Simulation summary

At the LDA level, TiVS2Se2 (P-3m1) (remark: doubtful) shows an energy of formation of -1.1 eV/atom.
At the PBEsol level, tetragonal Cu4TiS4 (I-42m) shows an energy of formation of -0.7 eV/atom.
According to HSE06, BaPdP (P-6m2) has a density of states within about 0.2 eV of the Fermi level of 0.305 states/eV per atom and a mean Fermi velocity of 7.810 10⁵ m/s.
According to G0W0+BSE, triclinic Mg6SO3Se2 (P1) has a refractive index at 589 nm with excitons of 2.077.
At the SevenNet-0 (machine-learned potential) level, monoclinic AgInGa4Te3SSe4 (Cm) shows an energy of formation of -0.5 eV/atom.
According to N12, WC-type MoN (P-6m2) has a density of states within about 0.2 eV of the Fermi level of 0.549 states/eV per atom and a mean Fermi velocity of 6.208 10⁵ m/s.
According to r2SCAN, rhombohedral NbRu3Si4 (R3) has an energy of formation of -0.6 eV/atom.
According to LDA, rhombohedral Hf3S2SeTe3 (R3) (under biaxial strain of -3% in the (0001) plane) has a density of states within about 0.2 eV of the Fermi level of 0.303 states/eV per atom.
At the PBEsol level, monoclinic SnPbGe3Si3 (Pm) shows a lowest optical phonon at the zone centre (negative if imaginary) of 37.37 cm⁻¹.
At the r2SCAN level, orthorhombic FeSb2 (Pnnm) shows a lattice constant a of 5.796 Å, a lattice constant b of 6.509 Å, a lattice constant c of 3.147 Å, a density of 8.374 g/cm³ and a mean distance to the nearest neighbour of 2.562 Å. Measurements on it find a = 5.82, b = 6.52, c = 3.19 Å (marcasite, single crystal, on the paper's own axes) and a density of 8.27 g/cm³ (seinajokite, marcasite type).
According to PBEsol+DMFT, orthorhombic TaMo2Si6 (C222) has a largest lasting moment of a d shell in the paramagnet of 0.124 μB, a largest instantaneous moment of a d shell of 1.697 μB and a mass enhancement of the quasiparticles of 1.065.
At the PBEsol level, LaAg3Zn2 (P6/mmm) shows a volume of 19 Å³/atom.
At the PBEsol+DMFT level, orthorhombic Mn6MoW2 (Fmmm) shows a largest lasting moment of a d shell in the paramagnet of 2.051 μB and a largest instantaneous moment of a d shell of 2.774 μB.
According to MACE-MPA-0 (machine-learned potential), monoclinic RbFeTe2 (C2/c) has a shear modulus (Hill average) of 4.79 GPa, a Young's modulus (Hill average) of 12.82 GPa, a highest zone-centre vibration of the computed cell of 203.7 cm⁻¹, a Poisson's ratio (Hill average) of 0.339, a longitudinal speed of sound in a polycrystal of 2.046 km/s and a transverse speed of sound in a polycrystal of 1.011 km/s.
According to DD-PBE0, triclinic RbCdYBr5Cl (P1) has a calculated band gap of 6.2 eV.
At the PBEsol level, hexagonal WCu (P6_3/mmc) shows a resistivity times mean free path, ρλ (in the basal plane) of 9.150 10⁻¹⁶ Ω m² and a resistivity times mean free path, ρλ (along c) of 6.656 10⁻¹⁶ Ω m².
According to MACE-MPA-0 (machine-learned potential), Pd2In3 (P-3m1) (+1.2% uniaxial strain along [0001]) has a volume of 21 Å³/atom.
According to r2SCAN, triclinic Ge3Se4O2 (P1) (under biaxial strain of -2.4% in the (010) plane) has an energy relative to the unstrained cell of 5.881 meV/atom and a mean in-plane stress, positive in tension of -1.699 GPa.
At the PBEsol level, trigonal NiAuPb2 (P-3m1) shows an elastic constant C13 of 70.43 GPa, an elastic constant C33 of 147.4 GPa, an elastic constant C44 of 36.63 GPa, a Poisson's ratio (Hill average) of 0.352, a longitudinal speed of sound in a polycrystal of 3.046 km/s and a transverse speed of sound in a polycrystal of 1.455 km/s.
According to PBEsol on HSE06 bands + spin-orbit coupling, rock-salt GaN (-2% axial strain in the [001] direction) has an electron mobility at 300 K (mean over directions) of 754.9 cm²/(V s), an electron mobility at 300 K (along the stress) of 483.3 cm²/(V s), an electron mobility at 300 K (across the stress, on average) of 890.7 cm²/(V s), a hole mobility at 300 K (mean over directions) of 82.31 cm²/(V s), a hole mobility at 300 K (along the stress) of 103.2 cm²/(V s) and a hole mobility at 300 K (across the stress, on average) of 71.89 cm²/(V s). Measurements on unstrained GaN (wurtzite, P63mc) find an electron mobility of 1250 cm²/(V s) and a hole mobility of 30 cm²/(V s) (300 K).
According to r²SCAN+rVV10, tetragonal Nb3Al (P4/mmm) has a volume of 17 Å³/atom.
At the HSE06 level, monoclinic Au2Mn (C2/m) shows a density of states within about 0.4 eV of the Fermi level of 0.305 states/eV per atom, a spin polarisation near the Fermi level of -17.15 % and a largest spin moment on one atom of 4.441 μB. When Au2Mn (tetragonal, I4/mmm) is measured, the ordered moment is 3.04 μB (for Mn, 290 K).
At the TPSSh level, cubic RbMgRhH6 (F-43m) shows a calculated smallest direct gap of 4.131 eV.
At the PET-OMat-S (machine-learned potential) level, rhombohedral La2Rh3Ge (R-3m) (under biaxial strain of -4.5% in the (0001) plane) (remark: without LO-TO splitting) shows a top optical phonon of 258 cm-1.